Simulation summary

| Compound | Symmetry | Case | Theory | Remark | Result | measured |
|---|---|---|---|---|---|---|
| niobium tungsten molybdenum sulfide NbWMoS6 | Cm | - | optB88-vdW | - | average DOS within approximately ±0.4 eV of the Fermi level 0.330 states/eV per atom | - |
| niobium zirconium titanium nitride Nb3ZrTi2N6 | P4/mmm | - | PBEsol | - | average DOS within approximately ±0.4 eV of the Fermi level 0.450 states/eV per atom | - |
| YZr2Pt2Rh intermetallic | I4mm | - | vdW-DF2 | - | average DOS within approximately ±0.4 eV of the Fermi level 0.907 states/eV per atom | - |
| Y2Sc intermetallic | Cmcm | - | HSE06 | - | average DOS within approximately ±0.4 eV of the Fermi level 1.442 states/eV per atom | - |
| lutetium indium tin oxide Lu2InSn3O6 | C2/m | -2% (010) biaxial strain | HSEsol+SOC | - | average DOS within approximately ±0.4 eV of the Fermi level 0.109 states/eV per atom; average in-plane stress (σxx + σyy)/2 (tensile > 0) -5.089 GPa | - |
| Ga3AlSbP2N | Pmm2 | - | WC | - | average DOS within approximately ±0.4 eV of the Fermi level 0.115 states/eV per atom; Ga3AlSb3N–Ga3AlP3N mixing energy (Pmm2 endmembers as reference) 5.815 meV per atom | - |
| scandium indium bismuth oxide Sc3InBi2O4 | Amm2 | - | LDA | - | average DOS within approximately ±0.4 eV of the Fermi level 0.146 states/eV per atom | - |
| HfIrCoIn | Imm2 | - | rev-vdW-DF2 | - | average DOS within approximately ±0.4 eV of the Fermi level 0.470 states/eV per atom; spin polarisation near the Fermi level 25.24 %; max. atomic spin moment ms 0.989 μB | - |
| Ti3Sn2S5Se5 | P3m1 | P = 2 GPa | rVV10 | - | average DOS within approximately ±0.4 eV of the Fermi level 0.331 states/eV per atom | - |
| hafnium niobium molybdenum nitride HfNb3Mo2N6 | P3m1 | - | r2SCAN+SOC | - | average DOS within approximately ±0.4 eV of the Fermi level 0.405 states/eV per atom | - |
| Cr2Te3Se | P21 | - | r2SCAN | - | average DOS within approximately ±0.4 eV of the Fermi level 0.479 states/eV per atom; spin polarisation near the Fermi level 52.00 %; highest phonon frequency at q = 0 for the cell used in the calculation 227.7 cm^-1; max. atomic spin moment ms 3.418 μB; CrSe2–CrTe2 mixing energy (Pa-3 endmembers as reference) 4.614 meV per atom | - |
| MgAuAl intermetallic | F-43m | - | HSE06 | - | average DOS within approximately ±0.4 eV of the Fermi level 0.340 states/eV per atom; highest phonon frequency at q = 0 for the cell used in the calculation 273.2 cm^-1 | - |
| hafnium titanium niobium nitride HfTiNbN3 | I4mm | - | r2SCAN | - | average DOS within approximately ±0.4 eV of the Fermi level 0.384 states/eV per atom; highest phonon frequency at q = 0 for the cell used in the calculation 649.4 cm^-1 | - |
| MgCd3Zr4Zn4 intermetallic | I4mm | - | LDA | - | average DOS within approximately ±0.4 eV of the Fermi level 0.549 states/eV per atom | - |
| Fe3Ni3Ga2 intermetallic | Fmmm | - | PBEsol | doubtful: it relaxed to a cell whose proportions differ from the given one's by over 8% | average DOS within approximately ±0.4 eV of the Fermi level 0.893 states/eV per atom; spin polarisation near the Fermi level -60.53 %; Hill-averaged shear modulus GH 67.41 GPa; modulus of elasticity (Hill average) 181.3 GPa; highest phonon frequency at q = 0 for the cell used in the calculation 301.2 cm^-1; max. atomic spin moment ms 2.469 μB | - |
| In3SbSe2 | Fmmm | - | HSE06 | - | average DOS within approximately ±0.4 eV of the Fermi level 0.279 states/eV per atom | - |
| Hf2Nb2In | I4/mmm | - | AM05 | - | average DOS within approximately ±0.4 eV of the Fermi level 0.860 states/eV per atom | - |
| Ru2PdAl2 intermetallic | Fmm2 | - | r2SCAN | - | average DOS within approximately ±0.4 eV of the Fermi level 0.897 states/eV per atom; highest phonon frequency at q = 0 for the cell used in the calculation 367.5 cm^-1 | - |
| Mn2Fe4Al3Sn3 intermetallic | Imm2 | - | mBEEF | - | average DOS within approximately ±0.4 eV of the Fermi level 0.493 states/eV per atom; spin polarisation near the Fermi level -42.51 %; max. atomic spin moment ms 3.039 μB | - |
| Ni2Cu intermetallic | P-3m1 | - | r2SCAN | - | average DOS within approximately ±0.4 eV of the Fermi level 0.978 states/eV per atom; spin polarisation near the Fermi level -66.59 %; max. atomic spin moment ms 0.699 μB | - |
| B1 lanthanum monoselenide | - | - | HSE06 | - | average DOS within approximately ±0.4 eV of the Fermi level 0.401 states/eV per atom | - |
| MnGa4 intermetallic | Im-3m | - | LDA+SOC | - | average DOS within approximately ±0.4 eV of the Fermi level 0.517 states/eV per atom; max. atomic spin moment ms 0.896 μB; magnitude of the largest atomic orbital magnetic moment 0.005 μB | ordered moment = 0.8 μB (for Mn, at 1.5 K, by neutron powder diffraction, on a polycrystal) |
| Ba2SrMnReO8 | R3m | - | r2SCAN | - | average DOS within approximately ±0.4 eV of the Fermi level 0.344 states/eV per atom; spin polarisation near the Fermi level 99.93 %; highest phonon frequency at q = 0 for the cell used in the calculation 874.9 cm^-1; max. atomic spin moment ms 1.960 μB | - |
| TiMo5 | P-1 | - | HSE06 | - | average DOS within approximately ±0.4 eV of the Fermi level 0.456 states/eV per atom | - |